DFT results

Q: What does r2SCAN, quasi-harmonic to first order give for Nb3AsTe3 (P63/m)?
A: The r²SCAN orientation-averaged coefficient of linear thermal expansion at 300 K is 10.3 ppm/K, the r2SCAN average linear TEC in the range 300–1000 K is 10.9 ppm/K, the thermodynamic Gruneisen parameter γ_th at T = 300 K from the r2SCAN meta-GGA is 1.30 and the constant-volume thermal pressure coefficient at 300 K from the r2SCAN functional is 2.11 MPa/K.

Task: estimate the r2SCAN, quasi-harmonic to first order result for Cu2AgPSe4 (I-42m).
Answer: r²SCAN orientation-averaged coefficient of linear thermal expansion at 300 K 10.1 ppm/K, r2SCAN average linear TEC in the range 300–1000 K 10.8 ppm/K, thermodynamic Gruneisen parameter γ_th at T = 300 K from the r2SCAN meta-GGA 1.09, constant-volume thermal pressure coefficient at 300 K from the r2SCAN functional 1.95 MPa/K, r2SCAN a-axis CTE at 300 K 16.9 ppm/K and coefficient of thermal expansion α_b in the b direction at 300 K calculated with r2SCAN 16.9 ppm/K

Q: What does r2SCAN, quasi-harmonic to first order give for Zn5Cr (Cmmm)?
A: The r²SCAN orientation-averaged coefficient of linear thermal expansion at 300 K is 21.4 ppm/K, the thermodynamic Gruneisen parameter γ_th at T = 300 K from the r2SCAN meta-GGA is 2.06 and the constant-volume thermal pressure coefficient at 300 K from the r2SCAN functional is 5.80 MPa/K.

Q: What does r2SCAN, quasi-harmonic to first order give for GaCr2C (P63/mmc)?
A: The r²SCAN orientation-averaged coefficient of linear thermal expansion at 300 K is 10.0 ppm/K, the r2SCAN average linear TEC in the range 300–1000 K is 11.13 ppm/K, the thermodynamic Gruneisen parameter γ_th at T = 300 K from the r2SCAN meta-GGA is 1.48 and the constant-volume thermal pressure coefficient at 300 K from the r2SCAN functional is 4.20 MPa/K.

Task: estimate the r2SCAN, quasi-harmonic to first order result for SnZr4Si3 (P21/m).
Answer: r²SCAN orientation-averaged coefficient of linear thermal expansion at 300 K 8.2 ppm/K, r2SCAN average linear TEC in the range 300–1000 K 8.92 ppm/K, thermodynamic Gruneisen parameter γ_th at T = 300 K from the r2SCAN meta-GGA 1.63 and constant-volume thermal pressure coefficient at 300 K from the r2SCAN functional 3.22 MPa/K

Q: What does r2SCAN, quasi-harmonic to first order give for orthorhombic NiGe (Pnma)?
A: The r²SCAN orientation-averaged coefficient of linear thermal expansion at 300 K is 12.4 ppm/K, the r2SCAN average linear TEC in the range 300–1000 K is 13.1 ppm/K, the thermodynamic Gruneisen parameter γ_th at T = 300 K from the r2SCAN meta-GGA is 1.81 and the constant-volume thermal pressure coefficient at 300 K from the r2SCAN functional is 5.30 MPa/K.

When MgGeO3 (R-3) is measured, the linear thermal expansion coefficient is 7.77 10⁻⁶/K (333 K, X-ray powder diffraction) and the linear thermal expansion coefficient is 6.84 10⁻⁶/K (in the basal plane, 315 K, X-ray powder diffraction).
Q: What does r2SCAN, quasi-harmonic to first order give for clinopyroxene MgGeO3?
A: The r²SCAN orientation-averaged coefficient of linear thermal expansion at 300 K is 8.0 ppm/K, the r2SCAN average linear TEC in the range 300–1000 K is 9.8 ppm/K, the thermodynamic Gruneisen parameter γ_th at T = 300 K from the r2SCAN meta-GGA is 1.05, the constant-volume thermal pressure coefficient at 300 K from the r2SCAN functional is 2.84 MPa/K, the r2SCAN a-axis CTE at 300 K is 9.2 ppm/K and the coefficient of thermal expansion α_b in the b direction at 300 K calculated with r2SCAN is 10.5 ppm/K.

Q: What does r2SCAN, quasi-harmonic to first order give for InY3N (Pm-3m)?
A: The r²SCAN orientation-averaged coefficient of linear thermal expansion at 300 K is 8.93 ppm/K, the r2SCAN average linear TEC in the range 300–1000 K is 9.7 ppm/K, the thermodynamic Gruneisen parameter γ_th at T = 300 K from the r2SCAN meta-GGA is 1.40 and the constant-volume thermal pressure coefficient at 300 K from the r2SCAN functional is 2.41 MPa/K.

Q: What does r2SCAN, quasi-harmonic to first order give for Co4Nb9Ge (I4/mcm)?
A: The r²SCAN orientation-averaged coefficient of linear thermal expansion at 300 K is 7.6 ppm/K, the r2SCAN average linear TEC in the range 300–1000 K is 8.0 ppm/K, the thermodynamic Gruneisen parameter γ_th at T = 300 K from the r2SCAN meta-GGA is 1.61 and the constant-volume thermal pressure coefficient at 300 K from the r2SCAN functional is 4.10 MPa/K.

Task: estimate the r2SCAN, quasi-harmonic to first order result for Ga8CuSc2 (P4/mmm).
Answer: r²SCAN orientation-averaged coefficient of linear thermal expansion at 300 K 18.1 ppm/K, thermodynamic Gruneisen parameter γ_th at T = 300 K from the r2SCAN meta-GGA 1.87 and constant-volume thermal pressure coefficient at 300 K from the r2SCAN functional 4.45 MPa/K

Task: estimate the r2SCAN, quasi-harmonic to first order result for Rh5CaAs2 (Immm).
Answer: r²SCAN orientation-averaged coefficient of linear thermal expansion at 300 K 11.2 ppm/K, r2SCAN average linear TEC in the range 300–1000 K 11.6 ppm/K, thermodynamic Gruneisen parameter γ_th at T = 300 K from the r2SCAN meta-GGA 2.18 and constant-volume thermal pressure coefficient at 300 K from the r2SCAN functional 5.29 MPa/K

Q: What does r2SCAN, quasi-harmonic to first order give for TaB (Cmcm)?
A: The r²SCAN orientation-averaged coefficient of linear thermal expansion at 300 K is 4.88 ppm/K, the r2SCAN average linear TEC in the range 300–1000 K is 6.0 ppm/K, the thermodynamic Gruneisen parameter γ_th at T = 300 K from the r2SCAN meta-GGA is 1.56 and the constant-volume thermal pressure coefficient at 300 K from the r2SCAN functional is 4.30 MPa/K.

Q: What does r2SCAN, quasi-harmonic to first order give for Sc4TiS8 (R-3m)?
A: The r²SCAN orientation-averaged coefficient of linear thermal expansion at 300 K is 18.0 ppm/K, the r2SCAN average linear TEC in the range 300–1000 K is 18.8 ppm/K, the thermodynamic Gruneisen parameter γ_th at T = 300 K from the r2SCAN meta-GGA is 1.77 and the constant-volume thermal pressure coefficient at 300 K from the r2SCAN functional is 3.21 MPa/K.

Q: What does r2SCAN, quasi-harmonic to first order give for Zr4HfC4 (I4/m)?
A: The r²SCAN orientation-averaged coefficient of linear thermal expansion at 300 K is 5.4 ppm/K, the r2SCAN average linear TEC in the range 300–1000 K is 6.4 ppm/K, the thermodynamic Gruneisen parameter γ_th at T = 300 K from the r2SCAN meta-GGA is 1.34 and the constant-volume thermal pressure coefficient at 300 K from the r2SCAN functional is 3.03 MPa/K.

Task: estimate the r2SCAN, quasi-harmonic to first order result for CdBiO3 (R3).
Answer: r²SCAN orientation-averaged coefficient of linear thermal expansion at 300 K 8.3 ppm/K, r2SCAN average linear TEC in the range 300–1000 K 9.5 ppm/K, thermodynamic Gruneisen parameter γ_th at T = 300 K from the r2SCAN meta-GGA 1.11 and constant-volume thermal pressure coefficient at 300 K from the r2SCAN functional 2.70 MPa/K

Q: What does r2SCAN, quasi-harmonic to first order give for Sn2FeLa6 (Fm-3m)?
A: The r²SCAN orientation-averaged coefficient of linear thermal expansion at 300 K is 14.5 ppm/K, the r2SCAN average linear TEC in the range 300–1000 K is 14.8 ppm/K, the thermodynamic Gruneisen parameter γ_th at T = 300 K from the r2SCAN meta-GGA is 1.31 and the constant-volume thermal pressure coefficient at 300 K from the r2SCAN functional is 1.76 MPa/K.